Simulation summary

According to PBEsol, InNaO2 [P63/mmc] has a mean atomic volume of 15.2 Å³ per atom.
Measurements on OsP2 (Pnnm) find a volume of 14.45 Å³/atom (120 K, diffraction). According to PBEsol, marcasite-type OsP2 [Pnnm] has a mean atomic volume of 14.6 Å³ per atom.
Experimentally, K2S (Fm-3m) at ambient pressure has a volume of 33.65 Å³/atom (diffraction). According to PBEsol, K2S [Fm-3m] (at 2 GPa) has a mean atomic volume of 30.0 Å³ per atom.
At the r2SCAN level, WVHfC2 [R3m] shows a mean atomic volume of 12.0 Å³ per atom.
According to r2SCAN, Al4CuTi [I4/mmm] has a mean atomic volume of 18.5 Å³ per atom.
When unstrained C (Fd-3m) is measured, the volume is 5.67 Å³/atom (313 K, diffraction). At the WC level, diamond (C) (-0.8% biaxial strain parallel to (001)) shows a mean atomic volume of 5.7 Å³ per atom.
When HgS (F-43m) is measured, the volume is 25.05 Å³/atom (diffraction). At the WC level, β-HgS [F-43m] shows a mean atomic volume of 26.0 Å³ per atom.
As measured, unstrained SiC (F-43m) has a volume of 10.35 Å³/atom (diffraction). At the PBEsol level, 3C-SiC (+1% biaxial strain parallel to (001)) shows a mean atomic volume of 10.5 Å³ per atom.
At the EAM (force field) level, Cu2TaTi [P-6m2] shows a mean atomic volume of 14.7 Å³ per atom.
At the PBEsol level, ordered Ge0.75Si0.25 [P-4m2] shows a mean atomic volume of 22.0 Å³ per atom.
According to PET-OMAD-S (machine-learned potential), PtCu3 [Pm-3m] (at 1.5 GPa) has a mean atomic volume of 12.2 Å³ per atom.
According to PET-OMAD-S (machine-learned potential), Al2GaAs3 [P3m1] has a mean atomic volume of 22.8 Å³ per atom.
At the rev-vdW-DF2 level, ordered Ga0.5Al0.5P [P3m1] (-1% biaxial strain parallel to (0001)) shows a mean atomic volume of 20.3 Å³ per atom.
At the PBE level, TiNbWAl5 [P4/mmm] shows a mean atomic volume of 16.1 Å³ per atom.
According to EAM (force field), AlCuAg [P3m1] has a mean atomic volume of 15.4 Å³ per atom.
In experiments on Pt (Fm-3m), the volume is 15.09 Å³/atom (diffraction). According to LDA, Pt [Fm-3m] has a mean atomic volume of 14.7 Å³ per atom.
At the PET-OMat-S (machine-learned potential) level, Al3Au [P63/mmc] shows a mean atomic volume of 18.2 Å³ per atom.
At the PBE level, SiSn [P-6m2] shows a mean atomic volume of 27.9 Å³ per atom.
According to LDA, ThCr2Si2-type Co2ScSi2 has a mean atomic volume of 12.9 Å³ per atom.
At the PBEsol level, Nb4Fe3RuSb4 [P-43m] shows a mean atomic volume of 17.6 Å³ per atom.
At the PBE level, ordered Sc0.5Ga0.5N [R-3m] (+1% biaxial strain parallel to (0001)) shows a mean atomic volume of 10.8 Å³ per atom.
In experiments on BN (F-43m), the volume is 5.91 Å³/atom (diffraction). According to LDA, BN [Fmm2] has a mean atomic volume of 8.8 Å³ per atom.
According to PBEsol, VWN2 [P-6m2] has a mean atomic volume of 9.3 Å³ per atom.
According to AM05, half-Heusler NiTiGe (under an applied pressure of 6 GPa) has a mean atomic volume of 14.0 Å³ per atom.
According to MS2, BaAuAs [P-6m2] has a mean atomic volume of 27.3 Å³ per atom.
As measured, AlAs (F-43m) has a volume of 22.67 Å³/atom (diffraction). According to PBE+D3, zinc blende AlAs [F-43m] has a mean atomic volume of 23.1 Å³ per atom.
At the PBEsol level, TaSiN2 [P3m1] shows a mean atomic volume of 10.9 Å³ per atom.
In experiments on MgB2SnO6 (R-3), the volume is 9.55 Å³/atom (diffraction). According to PBE, dolomite-type MgB2SnO6 has a mean atomic volume of 9.9 Å³ per atom.
According to PET-MAD-S 1.6 (machine-learned potential), TaV2CN2 [P3m1] has a mean atomic volume of 9.5 Å³ per atom.
At the PBEsol level, WNbCN [P3m1] shows a mean atomic volume of 10.5 Å³ per atom.
As measured, CsF (Fm-3m) at ambient pressure has a volume of 27.11 Å³/atom (diffraction). At the PBE level, rock-salt CsF [Fm-3m] (at 2 GPa) shows a mean atomic volume of 26.3 Å³ per atom.
Measurements on PdSe (P42/mbc) find a volume of 19.50 Å³/atom (153 K, diffraction). At the PET-OMat-S (machine-learned potential) level, PdSe [P63/mmc] shows a mean atomic volume of 18.7 Å³ per atom.